Simulation summary

Formula	Space group	Case	measured	Theory	Remark	Result
xenon	Fm-3m, No. 225	-	Xe (solid, Fm-3m): exciton binding energy 1 eV (single crystal, n=1 Frenkel exciton), refractive index 1.485 (at 589 nm, 80 K)	HSE06+BSE	doubtful: the result may owe much to the strain of another method's geometry	binding energy of the lowest zero-momentum exciton 1.524 eV; energy of the first bright exciton 5.859 eV; BSE refractive index at 589 nm 1.597
Cu3Al2Co2	I4mm, No. 107	-	-	PET-OMat-S (machine-learned potential)	-	elastic constant C44 116.2 GPa; ν_H 0.356
C2N2Te3	Pnma	-	-	evGW@r2SCAN	-	calculated E_g 3.56 eV
potassium hexafluorophosphate	R-3, No. 148	+3.6% [0001]/[11-20] shear strain	-	HISS	-	effective mass of electrons 0.59 m_0
DyKTe2	R-3m, No. 166	-	-	DFT (PBEsol)	-	K_0 28 GPa
CaSiP2O8	C2/c, No. 15	-1.2% [001] uniaxial strain	-	PET-OMat-S (machine-learned potential)	-	atomic volume 11.4 Å³ per atom
L12 Pd3Ti	-	(111) biaxial strain, ε = -2%	unstrained Pd3Ti (Pm-3m): volume 13.94 Å³/atom (diffraction)	DFT-LDA	-	atomic volume 13.7 Å³ per atom
Ga2PtLa	Cmmm, No. 65	-	-	PET-OMat-S (machine-learned potential)	-	E_f -0.85 eV atom⁻¹
CsAlTe2	Immm	at 8 GPa	-	TPSS	-	atomic volume 30.8 Å³ per atom
TlRhTaLi	F-43m, No. 216	-	-	PBEsol+DMFT	-	maximum PM-phase persistent d-shell moment 0.000 μ_B; max. d-shell μ_inst 1.223 μ_B
PbCu7	Fm-3m, No. 225	-	-	PET-OMAD-S (machine-learned potential)	-	E_f 0.19 eV atom⁻¹
Ga3Co4V	Cmmm, No. 65	ordering with Cmmm symmetry, 42% of pairs unlike	-	r2SCAN+rVV10	doubtful: it includes the strain energy of another functional's geometry	E_f -0.26 eV atom⁻¹
V3S2Te4	P3m1, No. 156	-	-	PBEsol+DMFT	-	maximum PM-phase persistent d-shell moment 0.746 μ_B; max. d-shell μ_inst 2.008 μ_B; mass enhancement m*/m 1.594
Ag3CdLaSi2	Amm2, No. 38	-	-	vdW-DF-C09	-	calculated E_g 0.00 eV
Ru3MnV2	P4/mmm, No. 123	-	-	WC	not the ground state	calculated E_g 0.00 eV
V5C3P2	R-3m, No. 166	-	-	r2SCAN meta-GGA	-	E_f -0.75 eV atom⁻¹